Na2ZnGe2Se6 (I4/mcm) by r2SCAN-L -> lattice parameter a 7.836 angstrom, lattice parameter c 18.919 angstrom; vs experimental value: a = 7.757, c = 18.734 Å (293 K, diffraction)
pyrochlore yttrium dititanate by RPBE -> lattice parameter a 10.239 angstrom; vs experimental value: a = 10.09 Å (pyrochlore, X-ray diffraction)
La3CuO2S3 (Pnma) by HSE06+D3 -> lattice parameter a 13.838 angstrom, b-axis length 3.882 angstrom, lattice parameter c 12.317 angstrom; vs experimental value: a = 14.032, b = 3.934, c = 12.521 Å (diffraction, on the paper's own axes)
B2 TiRu (Pm-3m) by MS2 -> lattice parameter a 3.061 angstrom; vs experimental value: a = 3.06 Å
Na6Si3OS8 (P21/c) by revPBE+D3 -> lattice parameter a 6.659 angstrom, b-axis length 14.146 angstrom, lattice parameter c 17.065 angstrom, lattice angle β 113.01 deg
jeppeite (K2Ti6O13) (C2/m) by r2SCAN0 -> lattice parameter a 15.547 angstrom, b-axis length 3.762 angstrom, lattice parameter c 9.070 angstrom, lattice angle β 99.85 deg
Ni2TiAl (Fm-3m) by r2SCANh -> lattice parameter a 5.832 angstrom; vs experimental value: a = 5.865 Å (L2_1)
sulvanite Cu3VS4 by DFT (PBE) -> lattice parameter a 5.432 angstrom; vs experimental value: a = 5.38 Å (H2_4, diffraction)